Calculated properties

[DFT (PBEsol)] tetragonal TiRuNiAl (space group P4mm, No. 99): lattice parameter along the a axis = 3.037 Å, cell length c = 5.692 Å, mass per unit volume = 7.422 g/cc, mean nearest-neighbour (NN) spacing = 2.553 Å
[DFT (PBEsol)] IrCoSi4 (space group R-3m), at 2 GPa: lattice parameter along the a axis = 3.838 Å, cell length c = 19.34 Å, mass per unit volume = 7.340 g/cc, mean nearest-neighbour (NN) spacing = 2.305 Å, ⟨d⟩ from the Co site to its 8 NNs = 2.311 Å
[DFT (PBEsol)] Au4InSn (space group C2), +0.8% biaxial strain in the (001) plane: lattice parameter along the a axis = 8.777 Å, lattice parameter b = 4.958 Å, cell length c = 6.369 Å, mass per unit volume = 14.58 g/cc, mean nearest-neighbour (NN) spacing = 2.862 Å, minimum first-shell distance around Au = 2.857 Å
[r2SCAN meta-GGA] LiBiTeO6 (space group Imma): lattice parameter along the a axis = 7.281 Å, lattice parameter b = 7.340 Å, cell length c = 10.39 Å, mass per unit volume = 5.260 g/cc, mean nearest-neighbour (NN) spacing = 2.008 Å, minimum first-shell distance around O = 1.910 Å
[rev-vdW-DF2] 2H-MoTe2, -1% biaxial strain in the (0001) plane: lattice parameter along the a axis = 3.499 Å, cell length c = 14.14 Å, mass per unit volume = 7.782 g/cc, mean nearest-neighbour (NN) spacing = 2.725 Å, minimum first-shell distance around Te = 2.725 Å, longest Te bond length in the first coordination shell = 2.725 Å [observed: unstrained MoTe2 (2H (α), P63/mmc): a = 3.522 Å; unstrained MoTe2 (hexagonal, P63/mmc): density = 7.7 g/cm³ (298 K)]
[DFT (PBE)] CuPt-ordered In0.5Al0.5P, +0.75% uniaxial strain along [11-20]: lattice parameter along the a axis = 4.049 Å, cell length c = 19.86 Å, mass per unit volume = 3.583 g/cc, mean nearest-neighbour (NN) spacing = 2.428 Å, minimum first-shell distance around In = 2.528 Å, longest In bond length in the first coordination shell = 2.582 Å
[DFT (PBE)] hexagonal ordered Ge1.5Si1.5N4 (space group P-6, No. 174), -1% biaxial strain in the (0001) plane: lattice parameter along the a axis = 7.812 Å, cell length c = 3.030 Å, mass per unit volume = 4.295 g/cc, mean nearest-neighbour (NN) spacing = 1.768 Å, minimum first-shell distance around N = 1.733 Å, longest N bond length in the first coordination shell = 1.859 Å
[DFT (PBE)] monoclinic MoTiIrAl6 (space group P2, No. 3), at 7.5 GPa: lattice parameter along the a axis = 4.741 Å, lattice parameter b = 6.711 Å, cell length c = 4.782 Å, mass per unit volume = 6.277 g/cc, mean nearest-neighbour (NN) spacing = 2.590 Å, ⟨d⟩ from the Ir site to its 10 NNs = 2.679 Å
[r2SCAN meta-GGA] hexagonal TaVCo6 (space group P-6m2, No. 187), at 8 GPa: lattice parameter along the a axis = 4.991 Å, cell length c = 4.016 Å, mass per unit volume = 11.22 g/cc, mean nearest-neighbour (NN) spacing = 2.422 Å, minimum first-shell distance around Co = 2.358 Å, longest Co bond length in the first coordination shell = 2.633 Å
[DFT (PBEsol)] orthorhombic ordered Ge0.5Si0.5O2 (space group Cmmm, No. 65), +2% biaxial strain in the (100) plane: lattice parameter along the a axis = 6.020 Å, lattice parameter b = 6.252 Å, cell length c = 2.841 Å, mass per unit volume = 5.116 g/cc, mean nearest-neighbour (NN) spacing = 1.818 Å, minimum first-shell distance around Si = 1.792 Å
[DFT (PBE)] trigonal LaNdO3 (space group P3m1, No. 156), -0.5% biaxial strain in the (0001) plane: lattice parameter along the a axis = 3.853 Å, cell length c = 6.190 Å, mass per unit volume = 6.909 g/cc, mean nearest-neighbour (NN) spacing = 2.392 Å, minimum first-shell distance around O = 2.298 Å, longest O bond length in the first coordination shell = 2.745 Å
[r2SCAN meta-GGA] cubic BaMoO3 (space group Pm-3m, No. 221), at 20 GPa: lattice parameter along the a axis = 3.926 Å, mass per unit volume = 7.720 g/cc, mean nearest-neighbour (NN) spacing = 2.126 Å [observed: BaMoO3 (cubic perovskite, Pm-3m) at ambient pressure: density = 7.08 g/cm³ (theoretical density); BaMoO3 (perovskite type, Pm-3m) at ambient pressure: a = 4.04 Å]
[DFT (PBE)] tetragonal LiCu2P2 (space group I4/mmm, No. 139), +1.2% uniaxial strain along [001]: lattice parameter along the a axis = 3.879 Å, cell length c = 9.636 Å, mass per unit volume = 4.490 g/cc, mean nearest-neighbour (NN) spacing = 2.395 Å, minimum first-shell distance around Cu = 2.350 Å, longest Cu bond length in the first coordination shell = 2.350 Å [observed: unstrained LiCu2P2 (I4/mmm): a = 3.887, c = 9.55 Å (diffraction)]
[PBE+D3(BJ)] monoclinic TaWMo2Se8 (space group Cm, No. 8): lattice parameter along the a axis = 25.90 Å, lattice parameter b = 3.318 Å, cell length c = 5.753 Å, mass per unit volume = 8.188 g/cc, mean nearest-neighbour (NN) spacing = 2.542 Å, lattice angle β of the conventional cell = 102.8 degrees
[r2SCAN meta-GGA] orthorhombic Si3Ge2Sn (space group Imm2, No. 44), +1.2% biaxial strain in the (001) plane: lattice parameter along the a axis = 4.061 Å, lattice parameter b = 4.080 Å, cell length c = 17.00 Å, mass per unit volume = 4.107 g/cc, mean nearest-neighbour (NN) spacing = 2.448 Å, minimum first-shell distance around Sn = 2.564 Å
[DFT (PBEsol)] tetragonal AuSn2 (space group I4/mmm, No. 139), -2.4% biaxial strain in the (001) plane: lattice parameter along the a axis = 3.185 Å, cell length c = 13.29 Å, mass per unit volume = 10.70 g/cc, mean nearest-neighbour (NN) spacing = 2.984 Å, minimum first-shell distance around Au = 2.984 Å, longest Au bond length in the first coordination shell = 3.185 Å [observed: unstrained AuSn2 (ε, orthorhombic, Pbca): density = 10.07 g/cm³]